First-principles data

| formula | space group | case | theory | remark | volume per atom [Å³/atom] | experiment |
|---|---|---|---|---|---|---|
| hexagonal diamond Sn | P63/mmc | - | DFT-PBE | - | 37 | Sn (I41/amd): volume 27.05 Å³/atom (diffraction) |
| tetragonal Ta3Cr3N4 | P4mm | - | DFT-PBEsol | doubtful | 10 | - |
| tetragonal ordered PbMo0.5W0.5O4 | I-4 | under uniaxial strain of -2% in the [110] direction | PET-OMat-S (machine-learned potential) | - | 16 | - |
| AlInN2 | R-3m | - | MACE-MPA-0 (machine-learned potential) | - | 11 | - |
| trigonal In2AlP2As | P3m1 | - | DFT-PBE | - | 25 | - |
| MoP2 | P63/mmc | - | DFT (r2SCAN) | - | 15 | - |
| MnFe2Co | P3m1 | - | MACE-MPA-0 (machine-learned potential) | - | 11 | - |
| orthorhombic silicon(IV) oxide | P212121 | under biaxial strain of -0.75% in the (100) plane | PET-OMAD-S (machine-learned potential) | - | 15 | unstrained SiO2 (P212121): volume 15.57 Å³/atom (diffraction) |
| monoclinic MgAl | P2/m | under uniaxial strain of +0.5% in the [001] direction | MEAM (force field) | - | 20 | - |
| tetragonal PbBaZr2O6 | P4/mmm | under uniaxial strain of -2% in the [100] direction | DFT-PBE | - | 15 | - |
| tetragonal CsCuVN2 | P-4m2 | - | PET-OMat-S (machine-learned potential) | - | 17 | - |
| ilmenite-type nickel titanium oxide | - | under biaxial strain of +2.4% in the (0001) plane | rigid-ion Morse (force field) | - | 11 | unstrained NiTiO3 (R-3): volume 10.11 Å³/atom (diffraction) |
| rhombohedral nickel gallium oxide | R3m | under uniaxial strain of +1.5% in the [0001] direction | PET-OMat-S (machine-learned potential) | - | 11 | - |
| CuPt-type In0.5Ga0.5P | - | - | GFN1-xTB (tight binding) | - | 24 | - |
| monoclinic Hf2TiN3 | C2/m | under uniaxial strain of +3.6% in the [001] direction | DFT-PBE | - | 11 | - |
| trigonal Ge2Si | P3m1 | under biaxial strain of +1.5% in the (0001) plane | rev-vdW-DF2 | - | 23 | - |